DFT results

PBE predicts that Zn3S2Se (Cm) has a calculated band gap of 1.62 eV.

In the lab, FePd (disordered fcc, Fm-3m) shows a saturation moment per atom of 1.5 μB (298 K, atomically disordered). r²SCAN+rVV10 gives L10 iron palladium a net moment of 1.75 μB/atom.

PET-OMAD-S (machine-learned potential) predicts that trigonal ZrNb3Mo2N6 (P3m1) ((0001) plane strained biaxially by +2.4%, remaining dimensions unchanged) has an energy relative to the unstrained cell of 23.90 meV/atom and a mean in-plane stress, positive in tension of 14.30 GPa.

PBE+U gives tetragonal SrY2FeO5 (P4/mbm) a net moment of 0.44 μB/atom.

MACE-MPA-0 (machine-learned potential) gives orthorhombic GeHf3O8 (Cmmm) an energy of formation of -3.17 eV/atom.

In experiments on Ta2O5 (phase not stated), the band gap is 3.85 eV (crystalline). PBEsol predicts that orthorhombic tantala (Ta2O5) (Cmmm) has a calculated band gap of 2.10 eV.

vdW-DF-cx gives orthorhombic titanium orthosilicate (TiSiO4) (Pmma) ((001) plane strained biaxially by +2.25%, remaining dimensions unchanged) a calculated smallest direct gap of 3.238 eV.

PBEsol gives orthorhombic Sn2CSi5 (Cmm2) a volume of 20.2 Å³/atom.

LDA gives hexagonal ordered TiSi0.5Ge0.5 (P-6m2) ((0001) plane strained biaxially by -2.4%, remaining dimensions unchanged) (remark: doubtful) a density of states within about 0.2 eV of the Fermi level of 0.540 states/eV per atom.

PET-OMAD-S (machine-learned potential) predicts that trigonal Cd2HgS2Se (P3m1) (remark: without LO-TO splitting) has a top optical phonon of 283 cm-1.

LDA gives BaFe2S4 (I4/m) (-0.5% uniaxial strain along [001]) a lattice constant a of 7.279 Å, a lattice constant c of 4.929 Å, a density of 4.798 g/cm³, a mean distance to the nearest neighbour of 2.245 Å, a shortest distance from Fe to its first shell of neighbours of 2.088 Å and a longest distance from Fe to its first shell of neighbours of 2.088 Å.

PBE gives rhombohedral LaLuAl2O6 (R3) ((0001) in-plane biaxial strain of +1%) (remark: doubtful) a mean electron mass of 6.47 m_e.

PBE+D3(BJ) predicts that orthorhombic ordered W0.75Mo0.25Se2 (Imm2) ((010) in-plane biaxial strain of -1.5%) has a longest distance from Se to its first shell of neighbours of 2.528 Å and a strain normal to the (010) plane of 0.612 %.

PBE gives orthorhombic Al2B2N3P (Amm2) (remark: doubtful: the gap is so narrow that the bands may be inverted) a mean electron mass of 0.28 m_e.

optB88-vdW predicts that anatase hafnia (I41/amd) has an energy relative to the Pca21 structure of 44.26 meV/atom.

SCAN gives tetragonal YScInN3 (I4mm) ((100) in-plane biaxial strain of -3%) a volume of 12.4 Å³/atom.

PBE+D3(BJ) predicts that trigonal WSn2ReS8 (P3m1) has a density of states within about 0.4 eV of the Fermi level of 0.210 states/eV per atom.

MACE-MPA-0 (machine-learned potential) gives Li2OsFeN6 (R-3) (at 8 GPa) a volume of 9.1 Å³/atom.

PBE+U predicts that GdRh3Hg3Ge4 (P-6m2) has a net moment of 0.65 μB/atom.

Experiment gives MgSiO3 (P21/c) a = 9.607, b = 8.815, c = 5.169 Å (299 K, X-ray powder diffraction, on the paper's own axes). Experiment gives unstrained MgSiO3 (clinoenstatite, P21/c) a density of 3.21 g/cm³. PBEsol gives clinoenstatite (MgSiO3) (P21/c) (+2.4% uniaxial strain along [100]) a lattice constant a of 9.621 Å, a lattice constant b of 8.752 Å, a lattice constant c of 5.154 Å, a density of 3.164 g/cm³, a mean distance to the nearest neighbour of 1.703 Å and a shortest distance from O to its first shell of neighbours of 1.599 Å.

rVV10 gives a two-dimensional crystal of ordered Hf0.5Zr0.5BiBr a density of states within about 0.2 eV of the Fermi level of 0.521 states/eV per atom.

r²SCAN+D3(BJ) gives LiH2N (P-421m) (remark: doubtful: it includes the strain energy of another functional's geometry) an energy relative to the I-4 structure of 18.19 meV/atom.

Experimentally, unstrained Ge2Sb2Te5 (phase not stated) has a density of 6.15 g/cm³ (approximate). PBEsol gives monoclinic GST-225 (Ge2Sb2Te5) (Cm) (ε_[001] = -2.4%, uniaxial) a lattice constant a of 13.14 Å, a lattice constant b of 6.015 Å, a lattice constant c of 9.208 Å, a density of 6.438 g/cm³, a mean distance to the nearest neighbour of 2.840 Å and a shortest distance from Te to its first shell of neighbours of 2.742 Å.

PBE gives α-sodium hydroxide (Cmcm) (remark: without LO-TO splitting) a top optical phonon of 3717 cm-1.

PBEsol predicts that cubic Zr3TaC4 (Pm-3m) has a density of 8.558 g/cm³, a mean distance to the nearest neighbour of 2.302 Å, a lattice constant a of 4.603 Å and a mean distance from the Zr site to its 6 nearest neighbours of 2.302 Å.

r²SCANh gives trigonal ordered Hf0.5Zr0.5SSe (P3m1) ((0001) in-plane biaxial strain of +2.4%) a calculated smallest direct gap of 1.856 eV.

LAK gives tetragonal Fe2CoNi (P4/mmm) (ε_[001] = +0.5%, uniaxial) a net moment of 2.13 μB/atom.

PET-OMat-S (machine-learned potential) gives tetragonal CSi9 (I-4) an energy of formation of 0.06 eV/atom.

When NiO (NaCl type, Fm-3m) is measured, the density is 6.8 g/cm³ (pycnometry). PBEsol predicts that tetragonal nickel(II) oxide (NiO) (P42/mmc) has a density of 6.460 g/cm³, a mean distance to the nearest neighbour of 1.864 Å, a lattice constant a of 2.782 Å, a lattice constant c of 4.960 Å and a mean distance from the Ni site to its 4 nearest neighbours of 1.864 Å.

As measured, LiTaO3 (R3c) has a volume of 10.57 Å³/atom (293 K, diffraction). PBE predicts that orthorhombic lithium tantalate (LiTaO3) (Cmcm) has a volume of 14.4 Å³/atom.

In experiments on Mn2Sb (tetragonal, P4/nmm), the saturation moment per atom is 0.627 μB. optB86b-vdW gives hexagonal dimanganese antimonide (Mn2Sb) (P-62m) a net moment of 1.78 μB/atom.

PET-OMat-S (machine-learned potential) predicts that defect chalcopyrite zinc gallium selenide ((001) in-plane biaxial strain of +1%) has a volume of 25.4 Å³/atom.